Computed values

With PBEsol, we obtain for Au2 C1 (P4_2/mnm, tetragonal) a DOS within ~0.2 eV of E_F of 0.745 states/eV per atom.

Calculations on Al1 Co4 O8 Si1 (F-43m, cubic) (-2.4% [111] uniaxial strain) with PBE yield a cell parameter a of 8.193 Å, a crystallographic density D_x of 5.061 g/cm^3, an average nearest-neighbor distance ⟨d_NN⟩ of 1.804 Å, a min. O–1NN distance of 1.673 Å, a first-shell O bond distance (max.) of 1.776 Å and an avg. transverse strain ε_T of 0.778 %.

With GW (G0W0@LDA), we obtain for ScAlN2 (P4/mmm) a calculated energy gap of 1.73 eV.

Calculations on Bi1 Cl6 Li1 (R-3, rhombohedral) (+1% [0001] uniaxial strain) with PBE yield a calculated lowest direct band-gap energy E_dir of 0.700 eV.

Calculations on Sc2O3 (R3m) (-1% uniaxial strain along [1-100]) with PBEsol yield a ΔE vs. the undeformed cell of 0.538 meV atom⁻¹ and an axial stress under uniaxial loading (tensile positive) of -1.377 GPa.

With LDA, we obtain for Mo1 N2 Ti1 (P-6m2, hexagonal) a DOS within ~0.2 eV of E_F of 0.356 states/eV per atom and a mean magnitude of the group velocity on the Fermi surface of 2.075 10⁵ m/s.

Calculations on Li2 O4 Se1 (Cmcm, orthorhombic) with PBEsol yield an average electron effective mass of 0.72 m_0.

Calculations on TiWMoC2 (R3m) with SCAN (remark: doubtful: it includes the strain energy of another functional's geometry) yield a ΔE_f of -0.22 eV atom⁻¹.

With GLLB-SC, we obtain for a sheet of W2MoS5Se (+1% uniaxial strain along a shortest lattice vector, other dimensions held) a calculated lowest direct band-gap energy E_dir of 2.289 eV.

Calculations on Ag1 Pt1 Ru2 (P3m1, trigonal) (+3% equibiaxial strain in (0001)) with r2SCAN (remark: doubtful) yield a ΔE vs. the undeformed cell of 35.97 meV atom⁻¹.

With PBEsol, we obtain for Mo4 Ti1 (R-3m, rhombohedral) (at 6 GPa) a DOS within ~0.2 eV of E_F of 0.886 states/eV per atom.

With PBEsol, we obtain for Be1 Cd1 P4 Si2 (I-4, tetragonal) (at 4 GPa) a V/N of 17.9 Å^3/atom.

Calculations on Ge1 Pb1 (P3m1, trigonal) (in the SnGe lattice) with PBEsol yield a DOS within ~0.2 eV of E_F of 0.303 states/eV per atom.

With PBE, we obtain for Cd1 Se1 Te1 Zn1 (P3m1, trigonal) (remark: without LO-TO splitting) a maximum zone-center phonon frequency (no LO-TO splitting) of 172 cm^-1.

Calculations on a 2D sheet of Hf2 S6 Ti1 (strained +0.75% along both in-plane axes) with PBEsol yield an average nearest-neighbor distance ⟨d_NN⟩ of 2.472 Å, a vertical distance between the top and bottom atoms of 2.929 Å, a min. Ti–1NN distance of 2.426 Å and a first-shell Ti bond distance (max.) of 2.448 Å.

With SevenNet-0 (machine-learned potential), we obtain for ordered NiGe0.125Si0.875 (Pm, monoclinic) a Voigt–Reuss–Hill shear modulus of 37.01 GPa and an aggregate Young's modulus Y (VRH) of 103.2 GPa.

With PBE, we obtain for C1 N1 Ta2 (C2/m, monoclinic) a ΔE_f of -0.81 eV atom⁻¹.

Calculations on Ge1 Ni2 O4 (Fd-3m, cubic) (+0.75% equibiaxial strain in (001)) with rigid-ion Morse (force field) yield a V/N of 10.2 Å^3/atom.

Calculations on AgCuIn2 (Pmm2) (at 16 GPa) with LDA yield a DOS within ~0.2 eV of E_F of 0.229 states/eV per atom and a mean magnitude of the group velocity on the Fermi surface of 9.892 10⁵ m/s.

Calculations on Co1 Fe1 Ni1 Pt1 (Pmmm, orthorhombic) (under +4.5% shear between [010] and [100]) with LDA yield a calculated energy gap of 0.00 eV.

With PBE, we obtain for a sheet of VPtS2Se2 an average nearest-neighbor distance ⟨d_NN⟩ of 2.445 Å, a vertical distance between the top and bottom atoms of 3.024 Å, a cell parameter a of 3.458 Å, a b-axis length of 6.169 Å and an average nearest-neighbor distance at the 6-coordinate Pt site of 2.487 Å.

With LDA, we obtain for Ge1 Si5 (I-4m2, tetragonal) (-2.25% equibiaxial strain in (001)) a calculated lowest direct band-gap energy E_dir of 0.573 eV.

Calculations on ordered NiGe0.5Si0.5 (P2_1, monoclinic) with PBEsol yield a ΔE_f of -0.34 eV atom⁻¹.

Calculations on K1 O3 Rb1 Sn2 (R-3m, rhombohedral) (+1.6% equibiaxial strain in (0001)) with LDA yield a cell parameter a of 6.043 Å, a c-axis length of 14.21 Å, a crystallographic density D_x of 4.545 g/cm^3, an average nearest-neighbor distance ⟨d_NN⟩ of 2.310 Å, a min. K–1NN distance of 3.022 Å and a first-shell K bond distance (max.) of 3.022 Å.

Calculations on Br2 O2 Pb1 Zr1 (P4mm, tetragonal) with GLLB-SC (remark: doubtful) yield a m_h* (harmonic average over directions) of 1.048 m_0.

In experiments on unstrained Cu3Sn (Pmmn), the volume is 14.05 Å³/atom (diffraction). Calculations on ε-Cu3Sn (Pmmn) (+3.6% biaxial strain in the (001) plane) with PBEsol yield a V/N of 14.2 Å^3/atom.

Calculations on Ba2 O1 Te1 (P3m1, trigonal) with PBE (remark: doubtful: the cell is unstable against strain in DFT) yield a C11 of 21.55 GPa, a C12 of 21.70 GPa, a C13 of 21.52 GPa, a C33 of 63.05 GPa and a C44 of -9.09 GPa.

As measured, unstrained MnSi (P213) has a volume of 11.82 Å³/atom (diffraction). Calculations on B20 MnSi (P213) (-1% biaxial strain in the (001) plane) with PBE yield a V/N of 11.4 Å^3/atom.

With SevenNet-l3i5 (machine-learned potential), we obtain for Na2 Nb2 O3 S3 (R3, rhombohedral) (remark: without LO-TO splitting) a maximum zone-center phonon frequency (no LO-TO splitting) of 708 cm^-1.

Measurements on BaRuO3 (Pm-3m) find a saturation moment per atom of 0.16 μB (3C cubic perovskite). Calculations on 3C-BaRuO3 with PBEsol (remark: doubtful) yield a net magnetic moment μ of 0.25 μ_B/atom.

Calculations on ordered Ge0.25Si0.75O2 (C2/m, monoclinic) (+1% [001] uniaxial strain) with r2SCAN yield a calculated lowest direct band-gap energy E_dir of 4.950 eV.

When CdSe (zincblende, F-43m) at ambient pressure is measured, the zone-centre TO phonon is 169 cm⁻¹ (300 K). Calculations on cubic CdSe (F-43m, cubic) (at 4 GPa) with PBE (remark: without LO-TO splitting) yield a maximum zone-center phonon frequency (no LO-TO splitting) of 178 cm^-1.